Calculated properties

Crystal & Space group & System & experiment & Functional & Remark & Result \\
\hline
demicheleite-(Br) (bismuth sulfide bromide) & Pnma, #62 & - & a = 8.155, b = 4.064, c = 9.86 Å (powder X-ray diffraction, on the paper's own axes) & PBE+D3(BJ) & - & lattice constant a 8.154 Å; unit cell dimension b 4.054 Å; unit-cell edge length c 9.730 Å \\
Ta3CN2 & Amm2 & (010) surface, 9.2 Å film & - & DFT-r2SCAN & - & electronic DOS in a window of about ±0.2 eV centered on the Fermi energy 0.415 states/eV per atom \\
zinc-blende indium(III) antimonide & F$\bar{4}$3m, #216 & (110) surface, 6.9 Å film & electron affinity 4.59 eV (single crystal, (110) face, photoelectric threshold minus gap) & DFT-PBEsol & - & EA 4.47 eV \\
Au2CuSn3 & P63/mmc & - & - & r2SCAN+D3(BJ) & - & electronic DOS in a window of about ±0.4 eV centered on the Fermi energy 0.319 states/eV per atom \\
TiMoN$_{2}$ & P$\bar{3}$m1, #164 & tin substituting for titanium (Sn$_{\mathrm{Ti}}$), 1 in 9 & - & DFT-PBEsol & - & lattice constant a 2.850 Å; unit-cell edge length c 5.564 Å; ⟨d⟩ from the doped site to its 6 NNs 2.211 Å; relative change in volume per atom 1.797 % \\
TaSnS$_{4}$ & P2/m, #10 & two-dimensional (2D) nanosheet, 1 layer & - & r2SCAN+D3(BJ)-ATM & - & cleavage energy E$_{cl}$ 0.27 J m-2 \\
Al$_{3}$P$_{2}$As & I$\bar{4}$m2, #119 & (100) surface, 9.9 Å film & - & DFT-PBEsol & - & E$_{vac}$ − E$_{VBM}$ 5.53 eV \\
Hf$_{3}$Zr$_{2}$N$_{5}$ & R$\bar{3}$m, #166 & - & - & DFT-PBE & - & electronic DOS in a window of about ±0.4 eV centered on the Fermi energy 0.322 states/eV per atom \\
GaAlP2 & Pmc21 & (010) surface, 20.2 Å film & - & HSE06@PBE & - & EA 3.82 eV \\
dimolybdenum nitride (Mo$_{2}$N) & R$\bar{3}$m, #166 & (10$\bar{1}$1) surface, 7.3 Å film & - & DFT-PBE & doubtful: it includes the strain energy of another functional's geometry & γ$_{surf}$ 2.22 J m-2 \\
InGaScAlO$_{6}$ & R3, #146 & - & - & MACE-MPA-0 (machine-learned potential) & - & average volume per atom 10.9 A^3/atom \\
B1 strontium monoselenide & - & - & volume 30.23 Å³/atom (diffraction) & DFT-PBE & - & average volume per atom 31.3 A^3/atom \\